Simulation summary

According to HSE06, the (10-10) hexagonal-diamond Ge surface (P63/mmc) (H-capped slab of thickness 10.4 Å) has an electron affinity of 3.28 eV.

At the r²SCAN+D3(BJ)-ATM level, Cl-site Te (Te_Cl) in monoclinic KO3Cl (sublattice concentration 1/8) shows a substitution energy of -1.26 eV.

According to PBEsol, the (101) surface of CuO (P42/mmc) (12.6 Å film) has a work function of 5.44 eV. In the lab, CuO (tenorite, C2/c) shows a work function of 5.3 eV.

At the r2SCAN level, a (111)-oriented film of Cu (ca. 8 Å thick, outermost copper exchanged for gold) shows a theoretical band gap of 0.00 eV.

At the r2SCAN level, ordered Si0.5Ge0.5 (Cm) (-1% biaxial strain in the (10-10) plane ({211} of the parent cubic lattice)) shows a theoretical widest gap near the Fermi level of 0.584 eV and a theoretical gap between filled and empty levels of 0.584 eV. Experimentally, Si0.5Ge0.5 (alloy, amorphous) has an optical gap of 1.43 eV (film, hydrogenated a-Si,Ge:H, about 50 at.% Ge, magnetron sputtered, Tauc plot).

According to PW91, the (110) HfZrNbN3 surface (I4mm) (8.9 Å thick film) has a work function of 2.33 eV.

At the r²SCAN+SOC level, Hf2Zr2NbN5 (R3m) shows a density of states within about 0.4 eV of the Fermi level of 0.323 states/eV per atom.

According to revPBE, a (11-20) film of YAlO3 (about 11 Å thick, with Se for the outermost O) has a theoretical band gap of 2.84 eV.

At the HSE06 level, a neutral O vacancy (next to 2 Hf and 1 Sn) in SnHfO4 (Cmmm) (24-atom cell) shows a theoretical widest gap near the Fermi level of 3.428 eV and a theoretical gap between filled and empty levels of 3.428 eV.

At the PBEsol level, MgCdZn2Ge2O8 (Imm2) (remark: doubtful) shows a hole mass (harmonic mean over directions) of 2.729 m_e.

According to PBE, CuAl (Pm-3m) has a volume of 13.4 Å³/atom. In experiments on CuAl (C2/m), the volume is 14.03 Å³/atom (diffraction).

At the r²SCAN+D3(BJ) level, a sheet of HfSnSe2Te2 (Pm) (1 layer) shows a cleavage energy of 0.29 J/m2.